Compound  Symmetry  Case  Method  Volume [Å³/atom]  lab value
C10H12N2O8Se2  P-1, no. 2  -  r2SCAN+D3(BJ)  10.8  -
magnesium vanadium oxide (MgVO3)  R-3, no. 148  spins ferromagnetic  HISS  9.8  MgVO3 (Cmmm): volume = 13.88 Å³/atom (diffraction)